Simulation summary

We ran DFT (PBE) on tetragonal Be12Cr (I4/mmm) (keeping the Be12Ta lattice) and found that its density of states within about 0.4 eV of the Fermi energy is 0.199 states/eV per atom, its spin polarization near EF is -9.20 % and its largest local spin magnetic moment μ_spin is 2.078 Bohr magnetons.

We ran DFT (PBE) on tetragonal AuAlTe2 (I4/mcm) (keeping the AuGaTe2 lattice) and found that its density of states within about 0.4 eV of the Fermi energy is 0.481 states/eV per atom.

When hexagonal TaV4WC6 (P-6) ((0001) in-plane biaxial strain of +1.6%) is calculated with DFT (PBEsol), the density of states within about 0.4 eV of the Fermi energy is 0.860 states/eV per atom, the ΔE vs. the undeformed cell is 9.149 meV atom⁻¹ and the average in-plane stress (tensile positive) is 9.543 GPa.

We ran DFT (r2SCAN) on tetragonal vanadium dioxide (VO2) (I4/mmm) (biaxially strained by +1% in the (100) plane, cell otherwise fixed) and found that its density of states within about 0.4 eV of the Fermi energy is 0.322 states/eV per atom, its spin polarization near EF is 98.31 %, its largest local spin magnetic moment μ_spin is 1.055 Bohr magnetons, its ΔE vs. the undeformed cell is 2.444 meV atom⁻¹ and its average in-plane stress (tensile positive) is 1.894 GPa.

When C14 Laves phase YbMg2 is calculated with DFT (r2SCAN), the density of states within about 0.4 eV of the Fermi energy is 0.612 states/eV per atom.

We ran RPBE on cubic cobalt (Co) (Fm-3m) (remark: doubtful) and found that its density of states within about 0.4 eV of the Fermi energy is 2.293 states/eV per atom.

When orthorhombic Pt3PdSi2 (Amm2) ((010) in-plane biaxial strain of +2%) is calculated with WC, the density of states within about 0.4 eV of the Fermi energy is 0.189 states/eV per atom.

We ran DFT (PBEsol) on cubic tungsten dioxide (WO2) (Pa-3) and found that its density of states within about 0.4 eV of the Fermi energy is 0.975 states/eV per atom.

We ran r2SCAN+rVV10 on cubic NdGa3 (Pm-3m) ((001) in-plane biaxial strain of -1.6%) and found that its density of states within about 0.4 eV of the Fermi energy is 0.663 states/eV per atom.

We ran DFT (PBEsol) on orthorhombic Mn3Co2IrGe6 (Cmmm) and found that its density of states within about 0.4 eV of the Fermi energy is 0.638 states/eV per atom, its spin polarization near EF is 3.49 % and its largest local spin magnetic moment μ_spin is 1.917 Bohr magnetons.

When trigonal SnSi2 (P3m1) (keeping the GeSi2 lattice) is calculated with DFT (PBEsol), the density of states within about 0.4 eV of the Fermi energy is 0.119 states/eV per atom.

We ran r2SCAN+D3(BJ) on trigonal W2MoReS8 (P3m1) and found that its density of states within about 0.4 eV of the Fermi energy is 0.296 states/eV per atom.

We ran WC on tetragonal Cu4O3 (I4_1/amd) and found that its density of states within about 0.4 eV of the Fermi energy is 0.475 states/eV per atom, its spin polarization near EF is 3.43 % and its largest local spin magnetic moment μ_spin is 0.191 Bohr magnetons. In the lab, Cu4O3 (I41/amd) shows an ordered moment of 0.46 μB (for Cu, on Cu²⁺, the only magnetic site, by neutron diffraction, on a natural single crystal).

When orthorhombic Pb3ZrNb2O9 (Pmm2) is calculated with DFT (PBE), the density of states within about 0.4 eV of the Fermi energy is 0.272 states/eV per atom.

We ran DFT (PBE) on trigonal SiSn (P-3m1) and found that its density of states within about 0.4 eV of the Fermi energy is 0.161 states/eV per atom.

When rhombohedral In3GaN2As2 (R3m) is calculated with vdW-DF-C09, the density of states within about 0.4 eV of the Fermi energy is 0.132 states/eV per atom.

We ran PW91 on monoclinic PbSi5C2Ge4 (Pm) and found that its density of states within about 0.4 eV of the Fermi energy is 0.225 states/eV per atom.

We ran DFT-LDA on trigonal WMoN2 (P3m1) (P3m1 atomic arrangement with 6% mixed pairs) and found that its density of states within about 0.4 eV of the Fermi energy is 0.364 states/eV per atom and its configurational energy relative to the ordered P3m1 structure containing 12% unlike pairs is 3.017 meV atom⁻¹.

We ran LAK on monoclinic Sc5Al2P7 (C2/m) (biaxially strained by +2% in the (010) plane, cell otherwise fixed) and found that its density of states within about 0.4 eV of the Fermi energy is 0.080 states/eV per atom.

When monoclinic Nb4SeTe7 (Pm) is calculated with rVV10 (remark: doubtful), the density of states within about 0.4 eV of the Fermi energy is 0.759 states/eV per atom.

We ran LAK on hexagonal LaIr3GeSi (P6/mmm) ((0001) in-plane biaxial strain of -4.5%) and found that its density of states within about 0.4 eV of the Fermi energy is 0.320 states/eV per atom.

When monoclinic Ti8Si7Ge (P2/m) is calculated with DFT (PBE), the density of states within about 0.4 eV of the Fermi energy is 0.609 states/eV per atom.

When monoclinic Hf2NbGeO8 (C2/m) is calculated with DFT-LDA (remark: doubtful), the density of states within about 0.4 eV of the Fermi energy is 0.172 states/eV per atom.

When orthorhombic Mn3Co2NiSi6 (Cmmm) is calculated with DFT (r2SCAN), the density of states within about 0.4 eV of the Fermi energy is 0.395 states/eV per atom, the spin polarization near EF is 1.53 % and the largest local spin magnetic moment μ_spin is 2.039 Bohr magnetons.